Computed values

* monoclinic RbNaH₂O₂ in Pm, no. 6: r²SCAN computed smallest direct gap 3.149 eV
* cubic ZrPtGe in F-43m, no. 216, pressurized to 2 GPa: PBE0 computed smallest direct gap 3.237 eV
* rhombohedral InAlS₃ in R3c, no. 161, -2% (0001) biaxial strain: PBE0@PBE computed smallest direct gap 3.592 eV
* spinel Lu₂CdS₄: HSE06@PBE computed smallest direct gap 2.169 eV; vs experimental value: band gap = 2.5 eV (powder, 300 K, optical)